Computed values

Within PBE+D3(BJ), a free-standing 2D crystal of tungsten disulphide (WS₂) [P6₃/mmc, hexagonal] (3L) is found to have a valence band maximum below the vacuum level of 5.1 eV. As measured, WS2 (R3m) has an ionisation energy of 5.74 eV (film, 1 layer).
The Ga_Ti defect in cubic strontium titanium oxide [Pm3̄m, cubic] (sublattice concentration 1/8) was studied in r2SCAN+D3(BJ)-ATM (remark: doubtful), where its cell spin magnetic moment equals 0.333 μ_B and its maximum spin magnetic moment on a single atom equals 0.030 μ_B.
A sheet of BiSbSTe2 [R3m] (3 layers) was studied in optB86b-vdW (remark: doubtful), where its valence band maximum below the vacuum level equals 4.2 eV.
Within DFT-PBEsol, a (001)-oriented LuAgSe₂ surface [P2₁2₁2₁, orthorhombic] (6.7 Å thick film) is found to have a calculated band-gap energy of 2.0 eV.
Within PET-OMat-S (machine-learned potential), a (100)-oriented PbSnSe₂ surface [P4/nmm, tetragonal] (6.5 Å thick film) is found to have a surface energy σ of 0.4 J/m2.
Within PET-OMat-S (machine-learned potential), ordered In₀.₅Ga₀.₅Sb [P3m1, trigonal] is found to have an arithmetic mean of the Voigt and Reuss shear moduli of 20.87 GPa, an aggregate Young's modulus Y (VRH) of 53.10 GPa, a C11 of 68.27 GPa, a C12 of 27.68 GPa, a C13 of 19.12 GPa and a C33 of 80.81 GPa.
Cs2PdHgI6 [I4/mmm] was studied in DFT-PBE, where its conduction-band effective mass equals 0.48 m₀.
Within DFT-PBEsol, a (100)-oriented BaAl₂Te₄ surface [I422, tetragonal] (4.2 Å thick film) is found to have an E_vac − E_CBM of 3.2 eV.
A (0001) thin film of antimony (Sb) (about 7 Å thick, with bismuth in place of the outermost antimony) was studied in revPBE, where its valence band maximum below the vacuum level equals 3.3 eV.
purple plague (Al₂Au) was studied in LDA (VWN), where its DOS within ~0.4 eV of EF equals 0.298 states/eV per atom.
Within PET-OMat-S (machine-learned potential), ordered Ta₀.₂₅Nb₀.₇₅C [Pm3̄m, cubic] is found to have an arithmetic mean of the Voigt and Reuss shear moduli of 159.0 GPa, an aggregate Young's modulus Y (VRH) of 403.7 GPa, a highest Γ-point phonon frequency of the simulation cell of 552.9 cm^-1 and a mixing energy relative to TaC and NbC in the Fm3̄m structure of -1.693 meV atom⁻¹.
Within optB88-vdW, a (112̄0)-oriented TlBiSeTe surface [R3m, rhombohedral] (4.4 Å thick film) (remark: doubtful: it includes the strain energy of another functional's geometry) is found to have a surface energy σ of 0.4 J/m2.
Within DFT-PBEsol, a (112̄0)-oriented Ga₃AsSb₂ surface [P3m1, trigonal] (6.3 Å thick film) is found to have an E_vac − E_CBM of 4.7 eV.
The neutral v_S defect in hawleyite (cadmium(II) sulfide) (32-atom simulation cell, S-rich chemical potentials) was studied in MACE-MPA-0 (machine-learned potential), where its E_f equals 2.7 eV.
Mn2Fe3 [C2/m] was studied in DFT-PBEsol, where its lattice parameter along the a axis equals 8.737 Å, its cell length b equals 2.774 Å, its unit-cell parameter c equals 6.204 Å, its volumetric mass density equals 8.600 g/cm^3, its nearest-neighbor distance averaged over all atoms equals 2.390 Å and its cell angle beta (conventional cell) equals 134.6 deg.
The (11-20) surface of MgIn2TiN4 [P-6m2] (7.0 Å film) was studied in DFT-PBEsol, where its surface energy σ equals 1.3 J/m2.
Within PBEsol0, the (010) surface of PbSn3O8 [Cmmm] (6.9 Å film) is found to have a valence band maximum below the vacuum level of 9.2 eV.
The neutral C_Ge defect (site 1 of 5) in SnSi₅Ge₅C [Pm, monoclinic] (24 atoms/cell) was studied in DFT-r2SCAN, where its DOS within ~0.4 eV of EF equals 0.163 states/eV per atom.
Within vdW-DF2, the neutral v_Si defect in CaMnSi [P4/nmm, tetragonal] (24-atom supercell, referenced to the pure elements) (remark: doubtful: it includes the strain energy of another functional's geometry) is found to have an E_f of 2.3 eV.
Within DFT-r2SCAN, the (112̄0) surface plane of magnesium silicon nitride (MgSiN₂) [P3m1, trigonal] (7.7 Å thick film) is found to have a calculated band-gap energy of 2.1 eV. In experiments on bulk MgSiN2 (wurtzite-type superstructure, orthorhombic, Pna21), the band gap is 5.6 eV (powder, X-ray absorption and emission spectroscopy).
A (010) thin film of CaZrSi₂ (ca. 8 Å thick, in the ordered crystal's own setting, outermost Ca sites occupied by La) was studied in revPBE, where its calculated band-gap energy equals 0.0 eV.
a (100)-oriented AgAl₅ surface [C2/m, monoclinic] (7.1 Å thick film) was studied in PET-MAD-S 1.6 (machine-learned potential), where its surface energy σ equals 1.0 J/m2.
A free-standing 2D crystal of 4H-niobium diselenide [P6̄m2, hexagonal] (1L nanosheet) was studied in PBE+D3(BJ), where its calculated band-gap energy equals 0.0 eV. Measurements on bulk NbSe2 (P-6m2) find a band gap of 0 eV (a metal, no gap).
Within DFT-PBE, a (010)-oriented Fe₂CoPt surface [Immm, orthorhombic] (6.4 Å thick film) is found to have a vacuum work function of 5.0 eV.
Within LAK, a (100)-oriented NbVO₅ surface [Pmn2₁, orthorhombic] (3.7 Å thick film) is found to have a calculated minimum direct band gap of 2.848 eV.
ordered LiI₀.₈₇₅Br₀.₁₂₅ [Fmmm, orthorhombic] (near configuration) was studied in DFT-PBEsol, where its energy of the pair relative to the two isolated defects equals -0.019 eV.
The neutral Te_W defect in ordered W₀.₅Mo₀.₅SeTe [P3m1, trigonal] (24-atom supercell, referenced to the pure elements) was studied in PET-OMat-S (machine-learned potential) (remark: doubtful: it includes the strain energy of another functional's geometry), where its E_f equals 3.7 eV.
Ni₄CuAgTe₈ [F4̄3m, cubic] was studied in DFT-PBEsol, where its V/N equals 23 Å^3/atom.
A free-standing 2D crystal of NbWS₄ [Cm, monoclinic] (1L nanosheet) was studied in DFT (LDA), where its vacuum work function equals 6.2 eV.
The (010) surface of MgZn2S3 [Cm] (17.2 Å film) was studied in HSE06@PBE, where its E_vac − E_CBM equals 2.9 eV.
MgCdSnSiO6 [R3] was studied in DFT-r2SCAN, where its lattice parameter along the a axis equals 5.119 Å and its unit-cell parameter c equals 14.01 Å.
The Se_I defect (site 1 of 2) in 4H-cadmium(II) iodide (sublattice concentration 1/16) was studied in PBE+D3(BJ), where its maximum spin magnetic moment on a single atom equals 0.264 μ_B.